Compound & Symmetry & Theory & Result & experimental value \\
\hline
La2CuGaO6 (lanthanum copper gallium oxide) & R-3 & r²SCAN & enthalpy of formation -2.58 eV/atom & - \\
Cu2O5S & Fddd & r²SCAN & volume per atom 11.1 Å³ per atom & Cu2O5S (C2/m): volume = 11.94 Å³/atom (diffraction) \\
PbYVWO8 & I-4 & r²SCAN & enthalpy of formation -2.64 eV/atom & - \\
SrAgGe (strontium silver germanide) & P63/mmc & r²SCAN & enthalpy of formation -0.46 eV/atom & - \\